crystal  space group  system  method  remark  result  expt.
Pd  Fm-3m  -  PBEsol  doubtful  near-Fermi-level density of states (DOS, window half-width ≈ 0.4 eV) 1.618 states/eV per atom  -
rocksalt BaTe  Fm-3m, #225  +2% biaxial strain parallel to (110), zero out-of-plane strain  WC  doubtful  conduction-band effective mass 0.37 mₑ  -
ordered W$_{0.5}$Mo$_{0.5}$Ge$_{0.5}$Si$_{0.5}$  Pmm2, #25  -  r²SCAN+SOC  -  mean atomic volume 15.3 Å3/atom  -
B2 RuAl  Pm-3m, #221  -  r2SCAN  -  ΔH$_f$ -0.72 eV/atom  formation enthalpy = -109 kJ/mol (calorimetry)
alpha-Cr  -  -  LDA  doubtful  mean atomic volume 10.9 Å3/atom  volume = 11.99 Å³/atom (diffraction)
intermetallic TaVW$_2$  P4/mmm, #123  -  PBEsol  -  lowest optical phonon frequency at Γ (imaginary shown as negative) 138.8 cm^-1; basal-plane resistivity due to electron-phonon scattering at 300 K 6.400 μΩ·cm; ρ$_c$ (phonon-limited, 300 K) 6.516 μΩ·cm; total EPC strength λ 0.407; electron MFP at 300 K 10.99 nm  -
sodium mercury sulfide (Na$_2$HgS$_2$)  I4/mmm, #139  -  SevenNet-0 (machine-learned potential)  doubtful: the cell is unstable against strain in DFT  shear modulus (VRH average) 8.36 GPa; VRH-averaged elastic modulus E 22.13 GPa; second-order elastic constant C$_{11}$ 36.34 GPa; second-order elastic constant C$_{12}$ 15.36 GPa; second-order elastic constant C$_{13}$ 7.43 GPa; second-order elastic constant C$_{33}$ 56.91 GPa  -
CuAu-ordered GaP$_{0.5}$As$_{0.5}$  -  (001) in-plane biaxial strain of -3%  PET-OMAD-S (machine-learned potential)  -  mean atomic volume 20.7 Å3/atom  -
molybdenum phosphide (MoP)  P-6m2, #187  -  r2SCAN  -  mean atomic volume 14.4 Å3/atom  volume = 14.35 Å³/atom (diffraction)
Cu  Fm-3m, #225  (001) in-plane biaxial strain of -2.4%  rVV10  -  mean atomic volume 12.0 Å3/atom  unstrained Cu (Fm-3m): volume = 11.81 Å³/atom (diffraction)
zinc-blende InP  F-43m  +1.5% uniaxial strain along [001]  GW (G0W0 from LDA)  -  theoretical min. direct gap 1.199 eV  unstrained InP (cubic (-43m), F-43m): band gap = 1.35 eV
OsO2  P42/mnm  at 2.5 GPa  PBE  -  mean atomic volume 10.7 Å3/atom  OsO2 (P42/mnm) at ambient pressure: volume = 10.75 Å³/atom (diffraction)
ordered Mg$_{0.5}$Zn$_{0.5}$O  P4/mmm, #123  +2.4% biaxial strain parallel to (001), zero out-of-plane strain  PW91  -  conduction-band effective mass 0.21 mₑ  -
Li2CN2  I4/mmm  -  WC  -  mean atomic volume 12.2 Å3/atom  volume = 11.78 Å³/atom (diffraction)
intermetallic Nb$_3$Ag  Cmmm, #65  -  SevenNet-0 (machine-learned potential)  -  mean atomic volume 18.3 Å3/atom  -
NiAs-type PtBi  -  -  PBE  -  mean atomic volume 23.7 Å3/atom  volume = 22.13 Å³/atom (diffraction)
intermetallic NbWRhAl  P4mm, #99  -  PBEsol  -  K$_0$ 217 GPa  -
In$_3$PAsSb  Imm2, #44  -  PBEsol  -  lowest optical phonon frequency at Γ (imaginary shown as negative) 38.54 cm^-1  -
vacancy-ordered double perovskite Rb$_2$TiCl$_6$  -  -  LDA+U  -  theoretical energy band gap 2.36 eV  -
w-AlN  -  at 1.5 gigapascals  mBJ  -  conduction-band effective mass 0.34 mₑ  -
hcp Mg  -  -  r2SCAN  doubtful  average Fermi velocity 9.239 10⁵ m/s  -
β′-CuZn  -  +2% biaxial strain parallel to (111), zero out-of-plane strain  r2SCAN  -  ρλ figure of merit for basal-plane transport 7.246 10⁻¹⁶ Ω m²; out-of-plane (c-axis) ρλ product 7.185 10⁻¹⁶ Ω m²; strain energy per atom 9.408 meV atom⁻¹; mean in-plane stress σ$_∥$ (positive = tensile) 5.803 GPa  -
cubic KTaO$_3$  -  -  LAK  -  mean atomic volume 12.9 Å3/atom  volume = 12.69 Å³/atom (298 K, diffraction)
ordered Zr$_{0.5}$Hf$_{0.5}$C  P4/mmm, #123  -  PBEsol  -  near-Fermi-level density of states (DOS, window half-width ≈ 0.2 eV) 0.142 states/eV per atom; shear modulus (VRH average) 179.4 GPa; VRH-averaged elastic modulus E 432.0 GPa; second-order elastic constant C$_{11}$ 473.9 GPa; second-order elastic constant C$_{12}$ 147.5 GPa; second-order elastic constant C$_{13}$ 106.0 GPa  -